DFT results

In experiments on unstrained BaTiO3 (Pm-3m), the volume is 13.14 Å³/atom (298 K, diffraction). At the WC level, cubic barium metatitanate [Pm-3m] (+1% (001) biaxial strain) shows a mean atomic volume of 12.8 Å3/atom.